cubic Fe4NbRh (space group F-43m), spins parallel | DFT (r2SCAN) | D(E) averaged from about 0.2 eV below to about 0.2 eV above E_F 0.883 states/eV per atom | spin polarisation in the vicinity of the Fermi level -58.70 % | maximum local spin moment 2.668 Bohr magnetons
tetragonal ordered NbCoSi0.5Ge0.5 (space group P-4m2), +2.4% uniaxial strain along [001], other dimensions held | DFT (PBEsol) (remark: doubtful) | CBM effective mass 0.21 mₑ
NaAuC2 (space group P4/mmm), -1% biaxial strain in the (001) plane | SCAN+rVV10 | volume per atom 17.1 Å^3/atom
hexagonal InSr2 (space group P-62m) | WC (remark: doubtful) | D(E) averaged from about 0.2 eV below to about 0.2 eV above E_F 0.932 states/eV per atom
monoclinic ordered KIn0.5Ga0.5Sb (space group Cm) | hybrid DFT (HSE06) | enthalpy of formation -0.41 eV atom⁻¹
C4H6O2 (space group P21/c), at 1.5 GPa | HSE06+D3 | unit-cell edge length a 7.882 Å | b 9.882 Å | lattice parameter c 9.703 Å | mass per unit volume 1.518 g cm⁻³ | mean distance to the closest neighbouring atom 1.129 Å | distance from carbon to the closest atom in its first coordination shell 1.084 Å [experimental value: C4H6O2 (P21/c): a = 3.806, b = 10.484, c = 11.629 Å (single crystal, 123 K, single-crystal X-ray diffraction, on the paper's own axes)]
hexagonal Al2GaMn (space group P63/mmc), spins parallel | MGGAC | net magnetic moment μ 0.47 Bohr magnetons per atom
rhombohedral AsTe3Tl3 (space group R3m) | DFT (LDA) | theoretical VBM–CBM gap 0.00 eV
rhombohedral Co3NiZr2 (space group R-3m), +0.75% biaxial strain in the (10-10) plane | DFT (r2SCAN) | volume per atom 13.6 Å^3/atom
orthorhombic Co4Ge4Nb3 (space group Immm) | DFT (PBEsol) | θ_D from elastic constants 460.5 K
monoclinic CrRhTa2V2 (space group P2/m) | hybrid DFT (HSE06) (remark: doubtful: it includes the strain energy of another functional's geometry) | energy relative to the Amm2 ordering 53.91 meV/atom
rhombohedral ordered Sr0.5Ca0.5SO4 (space group R-3) | SevenNet-l3i5 (machine-learned potential) | minimum optical phonon frequency ω_min at the Γ point (imaginary modes negative) 43.48 cm^-1